compound & space group & case & experiment & functional & remark & result \\
\hline
rhombohedral Nb4VC5 & R-3m & (11-20)-plane biaxial strain: -1% & - & GGA-PBEsol & - & average DOS within approximately ±0.2 eV of the Fermi level 0.414 states/eV per atom; strain energy Es 4.327 meV/atom; half-trace of the in-plane stress tensor (compression negative) -6.632 GPa \\
tetragonal PbGeO2 & P4/nmm & - & - & DFT-LDA & - & formation energy from the elements -1.20 eV atom⁻¹ \\
trigonal HgSiNP & P3m1 & - & - & rSCAN & - & CBM effective mass 0.12 m_0 \\
zinc blende mercury(II) selenide & - & using the CdSe cell parameters & unstrained HgSe (F-43m): band gap = 0.0 eV (zero-gap material) & PBE0 & doubtful: the run may have ended in a false, metastable or unconverged electronic or spin state & calculated minimum vertical band gap 0.658 eV \\
TiFe3B4 & Cmcm & - & - & GGA-PBE & - & maximum local spin moment 0.540 μB \\
tetragonal YInN2 & P4/mmm & - & - & RPBE & - & V/N 14.5 Å³ per atom \\
trigonal InGaAl2N4 & P3m1 & - & - & DFT-LDA & doubtful & average electronic part of the relative permittivity 5.788; orientationally averaged refractive index in the long-wavelength limit 2.406 \\
monoclinic BiSb3SeTe5 & Cm & - & - & DFT-LDA & - & formation energy from the elements -0.10 eV atom⁻¹ \\
monoclinic Mg10GeBi & C2 & (001)-plane biaxial strain: +0.8% & - & r²SCAN & - & average DOS within approximately ±0.4 eV of the Fermi level 0.415 states/eV per atom \\
orthorhombic NiPt & Imm2 & - & NiPt (P4/mmm): formation enthalpy = -19 kJ/mol (298 K, calorimetry) & GGA-PBEsol & - & formation energy from the elements -0.06 eV atom⁻¹ \\
pyrite-type silicon(IV) oxide & - & under 8 GPa pressure & SiO2 (amorphous): electron mass = 0.5 m_e (film, tunnelling effective mass, thermally grown thin oxide, Fowler-Nordheim tunnelling) & GGA-PBE & - & CBM effective mass 0.36 m_0 \\
HfZrCN & R3m & +1.5% biaxial strain in the (0001) plane & - & GGA-PBEsol & - & calculated bandgap energy 0.00 eV \\